First-principles data

With HSE06, we obtain for rhombohedral ScInS2 (scandium indium sulfide) (R-3m) a calculated smallest valence-to-conduction band separation at the same k-point of 2.17 eV, a density of 4.08 g/cm^3 and a formation energy ΔE_cp relative to the most competing phases of 57 meV atom⁻¹.

Calculations on orthorhombic PdBr2 (palladium bromide) (Pnnm) with HSE06 yield a calculated smallest valence-to-conduction band separation at the same k-point of 2.33 eV.

Calculations on beta-InSe (P63/mmc) with r2SCAN+rVV10 yield a calculated smallest valence-to-conduction band separation at the same k-point of 0.85 eV. Measurements on it find a band gap of 1.34 eV (as the energy of the lowest free exciton, at 17 K, by optical absorption, on a single crystal).

With HSE06, we obtain for monoclinic AgCuO2 (silver copper oxide) (C2/m) a calculated smallest valence-to-conduction band separation at the same k-point of 1.88 eV, a density of 6.40 g/cm^3 and a formation energy ΔE_cp relative to the most competing phases of 112 meV atom⁻¹.

Calculations on trigonal Tl3InSb2Te2Se4 (P3m1) with HSE06 yield a calculated smallest valence-to-conduction band separation at the same k-point of 0.23 eV.

With HSE06, we obtain for AlS (P2/m) a calculated smallest valence-to-conduction band separation at the same k-point of 2.60 eV.

With HSE06, we obtain for trigonal Ac2O2S (P-3m1) a calculated smallest valence-to-conduction band separation at the same k-point of 4.23 eV.

Calculations on rhombohedral ordered In0.5Al1.5O3 (R3) with HSE06 yield a calculated smallest valence-to-conduction band separation at the same k-point of 5.62 eV and a calculated SOC-corrected band gap of 5.53 eV.

Calculations on hexagonal NaTaO2 (sodium tantalum oxide) (P-6m2) with HSE06 yield a calculated smallest valence-to-conduction band separation at the same k-point of 1.99 eV and a calculated SOC-corrected band gap of 1.92 eV.

Calculations on RbPbF3 (R3c) with HSE06 yield a calculated smallest valence-to-conduction band separation at the same k-point of 5.65 eV.

Calculations on monoclinic ZnBe2Te3 (zinc beryllium telluride) (Cc) with HSE06 yield a calculated smallest valence-to-conduction band separation at the same k-point of 3.14 eV.

Calculations on monoclinic LiSbO2 (P21/c) with HSE06 yield a calculated smallest valence-to-conduction band separation at the same k-point of 4.31 eV.